Computed values

Calculations on LiMgN (Pnma) with HSE06 yield a calculated least direct gap of 3.48 eV. As measured, LiMgN (alloy, Fm-3m) has a band gap of 3.2 eV (photoacoustic spectroscopy).